Calculated properties

Calculations on the (1 0 0) face of SrRuIrSi2 (I-4m2) (film 12.5 angstroms in thickness) with r2SCAN+SOC yield a calculated band gap of 0.00 eV. Calculations on Cr substituting for Si in reidite (ZrSiO4) (I41/a) (1 in 8) with r2SCAN meta-GGA yield a substitution energy of 3.04 eV. Calculations on SrNa2SeS (C2/m) with r2SCAN meta-GGA yield a mean electron mass of 0.27 electron masses. Calculations on Ni_V in shcherbinaite (V2O5) (1/8 substitution) with RS-DDH yield a calculated widest gap near the Fermi level of 2.565 eV, a calculated gap between filled and empty levels of 2.565 eV, a net spin moment of the cell of 1 μB and a largest spin moment on one atom of 0.941 μB. In experiments on undoped V2O5 (Pmmn), the band gap is 2.2 eV. Calculations on PtTeSe4 (P-1) with HSE06+D3(BJ) yield a density of states within about 0.4 eV of the Fermi level of 0.236 states/eV per atom. Calculations on a sheet of Hf3Te2 (I4/mmm) (2 layers) with HISS yield a work function of 4.07 eV. Calculations on Ti5Te4 (I4/m) with TPSS yield a density of states within about 0.4 eV of the Fermi level of 0.900 states/eV per atom. With r2SCAN meta-GGA, we obtain for the (1 0 1) face of MnPt4Ni5 (P4/m) (film 9.2 angstroms in thickness) a density of states within about 0.2 eV of the Fermi level of 0.855 states/eV per atom and a spin polarisation near the Fermi level of -55.98 %. With HSE06 hybrid DFT, we obtain for Sn_Bi in Sc4BiSe2 (P2_1/m) (1/4 substitution) a density of states within about 0.4 eV of the Fermi level of 0.460 states/eV per atom. With WC, we obtain for the (010) surface of La2AgF8 (C2/m) (5.6 Å film) a density of states within about 0.2 eV of the Fermi level of 0.377 states/eV per atom. Calculations on the (1 0 0) face of PdCu3 (I4/mmm) (film 7.4 angstroms in thickness) with PET-OMat-S (machine-learned potential) yield a surface energy of 1.57 J/m². Calculations on ZrGeO4 (P4/nbm) with HISS yield a volume of 10.1 Å³ per atom. Experiment gives ZrGeO4 (I41/a) a volume of 10.41 Å³/atom (diffraction).